Computed values

## orthorhombic Mo₂C (molybdenum hemicarbide) (Pbcn, orthorhombic), (010) face, 12.1 Å thick
BLYP results
work function Φ: 3.47 eV
measured: Mo2C (phase not stated): work function 4.74 eV

## monoclinic AlTaO₄ (aluminum orthotantalate) (C2/m, monoclinic), (001) face, 18.4 Å thick
r2SCAN+D3(BJ)-ATM results
specific surface energy: 1.06 J/m2

## rhombohedral perovskite lanthanum aluminium oxide
PBE results
bulk modulus B: 180 GPa
measured: bulk modulus 195.8 GPa (average of Carpenter et al.'s measured elastic constants)

## trigonal Ga₂AlP₂Sb (P3m1, trigonal), (11-20) face, 6.1 Å thick
PW91 results
VBM depth below vacuum: 5.02 eV

## trigonal In₂AlAs₂Sb (P3m1, trigonal)
PET-OMAD-S (machine-learned potential) results
lowest zone-centre optic mode frequency (negative when imaginary): 36.14 1/cm

## orthorhombic Ge₄SSe₃ (Pmc2₁, orthorhombic), ultrathin sheet, 2-layer
rev-vdW-DF2 results
cleavage energy E_cl: 0.50 J/m2

## rhombohedral YAlN₂ (R-3m, rhombohedral), (11-20) face, 6.4 Å thick
PBEsol results
nearest-neighbor distance averaged over all atoms: 1.969 Å
slab thickness between the outermost nuclei: 5.340 Å
smallest interatomic separation: 1.858 Å

## rhombohedral KTaO₃ (potassium metatantalate) (R3m, rhombohedral)
PBE results
volume: 13.1 A^3/atom
measured: KTaO3 (Pm-3m): volume 12.69 Å³/atom (298 K, diffraction)